DFT results

HSE06 run on CuGaS2 (R-3m) finished: mean atomic volume = 19.4 Å3/atom [observed: CuGaS2 (I-42d): volume = 18.72 Å³/atom (diffraction)]
PBEsol0 run on GaIn3As2BiSb (Cm) finished: mean atomic volume = 29.8 Å3/atom
PBEsol run on scheelite-type CaMoO4 (I41/a), -2% biaxial strain in the (001) plane finished: mean atomic volume = 12.5 Å3/atom [observed: unstrained CaMoO4 (I41/a): volume = 12.99 Å³/atom (298 K, diffraction)]
BEEF-vdW run on Ca2Ga2S5 (P-3m1) finished: mean atomic volume = 24.1 Å3/atom
HSE06 run on Zr4C2SbP (P-6m2) finished: mean atomic volume = 16.7 Å3/atom
LDA run on InGa2AlP4 (Cm) finished: mean atomic volume = 21.0 Å3/atom
PBEsol run on NaLaZrO4 (P4/nmm) finished: mean atomic volume = 14.8 Å3/atom
PET-OMat-S (machine-learned potential) run on ordered Cd0.75Hg0.25TlCl (I-42m) finished: mean atomic volume = 32.0 Å3/atom
MACE-MPA-0 (machine-learned potential) run on RhHf (Pm-3m) finished: mean atomic volume = 17.5 Å3/atom [observed: volume = 16.80 Å³/atom (diffraction)]
HSE06+D3 run on CuS2Cl (C2221) (remark: doubtful: it relaxed to a cell whose proportions differ from the given one's by over 8%) finished: mean atomic volume = 23.1 Å3/atom
rigid-ion Morse (force field) run on ordered Zn2Sn0.25Ge0.75O4 (Cm) (remark: doubtful: the cell isn't fully relaxed) finished: mean atomic volume = 10.5 Å3/atom
r2SCAN run on TaNi6Cd (P4/mmm) finished: mean atomic volume = 12.2 Å3/atom